Within r²SCAN, MgZn4O5 (I-4m2) (at 7.5 GPa) is found to have a hole mass (harmonic mean over directions) of 0.814 m_e.
Within PBE, TiSi$_{3}$O$_{8}$ (Cmmm) is found to have a calculated smallest direct gap of 1.818 eV.
A freestanding sheet of Ge$_{2}$SSe was studied in PBEsol, where its lowest optical phonon at the zone centre (negative if imaginary) equals 74.09 cm⁻¹.
GaB$_{5}$N$_{3}$P$_{3}$ (Amm2) was studied in PBE+D3(BJ), where its volume equals 13.0 Å³/atom.
WMoN2 (P-3m1) (+3.6% shear strain between [0001] and [11-20]) was studied in PBEsol, where its mean distance to the nearest neighbour equals 2.134 Å, its shortest distance from N to its first shell of neighbours equals 2.133 Å and its longest distance from N to its first shell of neighbours equals 2.208 Å.
Within rigid-ion Morse (force field), rutile SnO2 (P42/mnm) (+2.4% biaxial strain in the (001) plane) (remark: without LO-TO splitting) is found to have a highest zone-center phonon of 804 cm-1. Experimentally, unstrained SnO2 (rutile, P42/mnm) has a highest zone-centre phonon of 779.2 cm⁻¹ (powder, Raman).
CdMgSSe (P3m1) (+0.5% biaxial strain parallel to (11-20)) was studied in LDA, where its electron effective mass equals 0.14 m_e.
Within PBE, Li$_{3}$Fe$_{3}$NbO$_{8}$ (R-3m) (uniaxially strained by -0.75% along [0001]) is found to have a volume of 10.4 Å³/atom.
Ti$_{3}$Nb$_{2}$C$_{2}$N$_{3}$ (R3m) (+0.75% biaxial strain parallel to (0001)) was studied in PBE, where its calculated band gap equals 0.00 eV.
Within r²SCAN, Pb$_{3}$C$_{2}$Ge (P6$_{3}$mc) is found to have a density of 8.710 g/cm³, a mean distance to the nearest neighbour of 2.378 Å, a lattice constant a of 3.963 Å, a lattice constant c of 20.14 Å and a mean distance from the Pb site to its first shell of neighbours of 2.368 Å.
A freestanding sheet of gallium monotelluride (+0.75% in-plane biaxial strain) was studied in HSE06@PBE, where its ionization potential equals 5.63 eV.
HfZr$_{2}$Se$_{6}$ (Immm) was studied in PBE, where its formation energy equals -1.00 eV/atom.
Ga$_{2}$SiTe (P3m1) (-1% biaxial strain parallel to (0001)) was studied in PBE+D3(BJ), where its lowest optical phonon at the zone centre (negative if imaginary) equals 41.69 cm⁻¹.
SnSi$_{7}$Ge$_{8}$ (Cm) (+1.2% biaxial strain parallel to (100)) was studied in MACE-MPA-0 (machine-learned potential), where its energy relative to the unstrained cell equals 2.893 meV/atom and its mean in-plane stress, positive in tension equals 1.674 GPa.
Within HSE06@PBE, LaAgO$_{2}$ (R-3m) (uniaxially strained by -2% along [0001]) is found to have a calculated band gap of 4.18 eV.
TiVGe$_{4}$ (F222) was studied in revPBE, where its lowest optical phonon at the zone centre (negative if imaginary) equals 62.99 cm⁻¹.
Ga2Al2B3As7 (I-4m2) (at 10 GPa) was studied in PBEsol, where its change in volume equals -8.619 %.
Within revPBE, Zr$_{3}$NbO$_{8}$ (Pmm2) (remark: doubtful) is found to have a density of states within about 0.4 eV of the Fermi level of 0.302 states/eV per atom.
Within PET-OMAD-S (machine-learned potential), Ga3Al2P5 (I-4m2) is found to have a volume of 20.3 Å³/atom.
Within SevenNet-l3i5 (machine-learned potential), Pb$_{2}$TiSnO$_{6}$ (Pmm2) (-1.5% biaxial strain parallel to (001)) is found to have a volume of 14.5 Å³/atom.
Within LAK, Li$_{3}$CuF$_{6}$ (R-3) (remark: doubtful: it includes the strain energy of another functional's geometry) is found to have a formation energy of -2.72 eV/atom.
Within PBEsol, NaLi$_{2}$Sc$_{3}$N$_{3}$Cl$_{3}$ (Cm) ((010) biaxial strain, ε$_{∥}$ = +2.4%, ε$_{⊥}$ = 0) is found to have a mean distance to the nearest neighbour of 2.298 Å, a shortest distance from Li to its first shell of neighbours of 2.220 Å and a longest distance from Li to its first shell of neighbours of 2.301 Å.
Within MACE-MPA-0 (machine-learned potential), Li2PbNAs (P4/mmm) (+0.5% biaxial strain in the (001) plane) is found to have a lowest optical phonon at the zone centre (negative if imaginary) of -56.13 cm⁻¹.
ZrCuSn2 (P4/nmm) was studied in PET-OMat-S (machine-learned potential), where its volume equals 20.4 Å³/atom.